Computed values

Compound; Space group; Theory; Remark; Highest optical phonon frequency at Γ [cm⁻¹]; observed
monoclinic BiBaO3; C2/m, #12; DFT (r2SCAN); without LO-TO splitting; 516; highest zone-centre phonon = 570 cm⁻¹ (monoclinic distorted perovskite, Raman scattering)
CH3LaO7S; P43, #78; r²SCAN+rVV10; without LO-TO splitting; 3658; -
BaZnCO3F2; P63/m, #176; DFT (r2SCAN); without LO-TO splitting; 1460; -
Co2ZnCaF8; Cmmm, #65; r²SCAN+U; without LO-TO splitting; 502; -